vdW-DF run on Ca₂MgNBi (P4/mmm) finished: cell volume per atom = 22.4 A^3/atom
LDA run on CaF2-type cobalt disilicide, +2% biaxial strain in the (001) plane finished: cell volume per atom = 12.5 A^3/atom [measured: unstrained CoSi2 (Fm-3m): volume = 12.87 Å³/atom (diffraction)]
r²SCAN+rVV10 run on WNi2 (Immm) finished: density of electronic states g(E) within roughly 0.2 eV on either side of the Fermi level = 0.562 states/eV per atom, Fermi velocity averaged over the Fermi surface = 4.375 10⁵ m/s, isotropically averaged Drude plasma energy = 5.328 eV, bulk resistivity × MFP, directional mean = 9.137 10⁻¹⁶ Ω m²
evGW0@r²SCAN run on CaClI (C2/m), +1.5% uniaxial strain along [001] (remark: doubtful: the step to a band edge, which was taken from another method's bands, may not hold here) finished: calculated band gap E_g = 6.77 eV
r2SCAN run on V₄PdPt (P2/m) finished: density of electronic states g(E) within roughly 0.4 eV on either side of the Fermi level = 0.997 states/eV per atom, maximum zone-centre phonon frequency ω_max of the modelled cell = 306.1 1/cm
SevenNet-0+D3(BJ) (machine-learned potential) run on MgCdSeTe (Cc) finished: bulk elastic modulus = 44 GPa
r2SCAN run on MgTiCu₄In₂ (P4/mmm) finished: volumetric mass density = 7.562 g/cm^3, mean NN distance = 2.687 Å, cell length a = 4.418 Å, length of lattice vector c = 6.256 Å, Mg-site bond length averaged over the 8 nearest neighbours = 2.747 Å
r2SCAN run on FrAlS2 (C2/c) finished: Al-site bond length averaged over the 4 nearest neighbours = 2.257 Å
r²SCAN+SOC run on Ta₃Ru₄Cu (Pmmm) finished: formation energy from the elements = -0.36 eV/atom
LDA run on ScPt₇ (Fm-3m) finished: calculated band gap E_g = 0.00 eV
r2SCAN run on BaWP3 (C2/m) finished: P-site bond distance averaged over the first neighbor shell = 2.352 Å
r²SCAN+rVV10 run on Ti₂Pd₂GeSi (R3m) finished: cell volume per atom = 16.8 A^3/atom